Calculated properties

[PET-MAD-S 1.6 (machine-learned potential)] LaGa₆ (P4/mmm, no. 123): heat of formation = -0.4 eV atom⁻¹
[DFT-r2SCAN] ordered Mg₀.₅Zn₀.₅Zr (P4mm, no. 99): ρ0λ within the basal plane = 10.87 10⁻¹⁶ Ω m², out-of-plane (c-axis) ρλ product = 36.58 10⁻¹⁶ Ω m²
[DFT-r2SCAN] 2H-AlN, -0.75% biaxial strain in the (11-20) plane: volume = 10 Å³/atom [expt.: unstrained AlN (P63mc): volume = 10.43 Å³/atom (diffraction)]
[vdW-DF] CsKRb2Te2 (P-3m1): volume = 45 Å³/atom
[DFT-r2SCAN] VNbCN (R3̄m, no. 166): heat of formation = -0.9 eV atom⁻¹
[DFT-PBEsol] BaNbP₂O₈ (C2/m, no. 12): heat of formation = -2.6 eV atom⁻¹
[N12] YCuOSe (P4/nmm, no. 129): lowest zone-center optical phonon frequency (negative if imaginary) = 59.61 cm-1, average high-frequency dielectric constant = 7.886, static refractive index n(0) averaged over directions = 2.808
[MS1] ScTiCo₄ (F4̄3m, no. 216): heat of formation = -0.2 eV atom⁻¹
[HSEsol] Mg₃Sc₃Zn₂Al (P6̄2m, no. 189): theoretical VBM–CBM gap = 0.0 eV
[DFT-HSE06] LaSb₂O₄Br (P4/mmm, no. 123): theoretical VBM–CBM gap = 1.3 eV
[DFT-r2SCAN] SiGeN₂O (P1, no. 1), +1.5% biaxial strain in the (001) plane (remark: without LO-TO splitting): highest phonon wavenumber at q = 0 (without LO–TO splitting) = 954 cm-1
[DFT-HSE06] Ba₂SrIn₂ (P3̄m1, no. 164): heat of formation = -0.4 eV atom⁻¹
[DFT (LDA)] Na₄AuIBrCl (P2/m, no. 10): volume = 25 Å³/atom
[r²SCAN+SOC] PtAg3 (Pm-3m): volume = 17 Å³/atom
[DFT-r2SCAN] Hf₂GaSb₃ (P4̄m2, no. 115): D(E) averaged from about 0.2 eV below to about 0.2 eV above EF = 0.344 states/eV per atom, direction-averaged ωp = 4.089 eV, ħω_p,ab = 4.781 eV, directionally averaged resistivity–mean free path product = 21.29 10⁻¹⁶ Ω m², ρ0λ within the basal plane = 15.65 10⁻¹⁶ Ω m²
[DFT-PBEsol] SrCdOTe (P63mc): bulk modulus B0 = 47 GPa
[MS0] Al₇NP₃As₃ (R3m, no. 160): CBM effective mass = 0.28 m_0
[DFT-HSE06] CV2 (P-3m1), +1% uniaxial strain along [0001]: lowest zone-center optical phonon frequency (negative if imaginary) = 203.4 cm-1
[DFT-PBEsol] ordered HgS₀.₇₅Te₀.₂₅ (Pmn2₁, no. 31): heat of formation = -0.2 eV atom⁻¹
[PET-OMat-S (machine-learned potential)] Sc₃CuIn₂ (P4/mmm, no. 123): highest zone-center phonon frequency of the computed cell = 231.5 cm-1
[HSE06+D3] F (R-3m), at 3 GPa: theoretical VBM–CBM gap = 5.7 eV
[MACE-MPA-0 (machine-learned potential)] InCu₅Sn₂ (Amm2, no. 38): heat of formation = 0.1 eV atom⁻¹
[r²SCAN+SOC] Lu₂SiGeS₂ (P4̄m2, no. 115): D(E) averaged from about 0.4 eV below to about 0.4 eV above EF = 0.248 states/eV per atom, LuGeS–LuSiS mixing energy (P4/nmm endmembers as reference) = 4.208 meV atom⁻¹
[r²SCAN+rVV10] Ta₃NbW₂Ag₂ (Pmm2, no. 25): D(E) averaged from about 0.2 eV below to about 0.2 eV above EF = 0.839 states/eV per atom
[evGW0@r²SCAN] CdZn₅Se₆ (P4̄m2, no. 115): theoretical direct band gap = 2.441 eV [expt.: CdZn5Se6 (alloy, F-43m): band gap = 2.43 eV (295 K, free-exciton photoluminescence)]
[GFN1-xTB (tight binding)] ordered In₀.₂₅Al₀.₇₅As (Amm2, no. 38): volume = 22 Å³/atom
[DFT-r2SCAN] MgGa₂GeN₄ (I4̄2m, no. 121): stiffness matrix element C13 = 149.8 GPa, stiffness matrix element C33 = 244.3 GPa, stiffness matrix element C44 = 154.7 GPa, ν_VRH = 0.266, speed of sound (longitudinal, polycrystalline) = 7.775 km/s, shear sound speed (polycrystalline) = 4.387 km/s
[DFT (LDA)] CaNbP (P4/nmm, no. 129) (remark: doubtful: it includes the strain energy of another functional's geometry): heat of formation = -0.9 eV atom⁻¹
[DFT-r2SCAN] ZnIn₂SnO₆ (R3, no. 146), +1.2% uniaxial strain along [0001]: cell parameter a = 5.383 Å, length of lattice vector c = 14.50 Å, density = 6.978 g/cm³, average nearest-neighbor distance ⟨dNN⟩ = 2.053 Å, min. Zn–1NN distance = 2.031 Å, longest Zn bond length in the first coordination shell = 2.031 Å
[MACE-MPA-0 (machine-learned potential)] HfGe2 (Cmcm), +1% uniaxial strain along [001]: volume = 18 Å³/atom [expt.: unstrained HfGe2 (Cmcm): volume = 18.03 Å³/atom (diffraction)]
[PBEsol+DMFT] HfNbZn₆ (P4/mmm, no. 123): largest lasting magnetic moment of any d shell in the paramagnetic regime = 0.182 μ_B, max. instantaneous d moment = 1.780 μ_B, quasi-particle mass in units of the bare band mass = 1.066
[rVV10] C2F6S (P21/m), at 1 GPa: theoretical direct band gap = 4.009 eV